First-principles data

α-Hf | TPSS | volume 21.9 Å³ per atom; vs measured: volume 22.38 Å³/atom (diffraction)
monoclinic AgMgSe2O6 (space group C2/m), uniaxial strain ∥ [100]: +2.4% | HSE12 | volume 15.1 Å³ per atom
tetragonal Mo3Nb5 (space group P4/mmm) | HSE06 (remark: without LO-TO splitting) | highest zone-center phonon 256 cm⁻¹
rhombohedral ErTlTe2 (space group R-3m) | PBEsol (remark: not the ground state; doubtful) | lattice constant a 4.389 Å | lattice constant c 23.43 Å; vs measured: a = 4.43, c = 24.24 Å (α-NaFeO2 type)
orthorhombic GaTi2 (space group Immm) | HSE06 | density of states within about 0.2 eV of the Fermi level 0.389 states/eV per atom | mean Fermi velocity 4.011 10⁵ m/s
monoclinic Hg3GeSe4 (space group C2) | rVV10 (remark: without LO-TO splitting) | highest zone-center phonon 267 cm⁻¹
orthorhombic ZnCaBaS3 (space group Cmcm) | PBEsol | static dielectric constant 12.6
ScInZnSe3 (space group Cmcm) | MACE-MPA-0 (machine-learned potential) | volume 25.4 Å³ per atom
Y4BiAsO4 (space group Cmmm) | MACE-MPA-0 (machine-learned potential) | volume 19.6 Å³ per atom
hexagonal Ga2Al3CoSc3 (space group P-62m) | PBEsol | volume 16.7 Å³ per atom
cubic NiNbGe (space group F-43m) | r2SCAN | formation energy -0.33 eV per atom
orthorhombic LiNaK2SSe (space group Pmm2), (100) plane strained biaxially by +1% | WC | volume 25.2 Å³ per atom
tetragonal SnPd3 (space group I4/mmm) | r2SCAN | theoretical band gap 0.00 eV
tetragonal Ni2BaGe2O7 (space group I4/mmm) | HISS (remark: not the ground state) | largest spin moment on one atom 1.755 μB
rhombohedral Pt3VY2 (space group R-3m) | r2SCAN | formation energy -1.00 eV per atom
CaSnF6 (space group P312), at 8 GPa | HSE06 | theoretical smallest direct gap 8.197 eV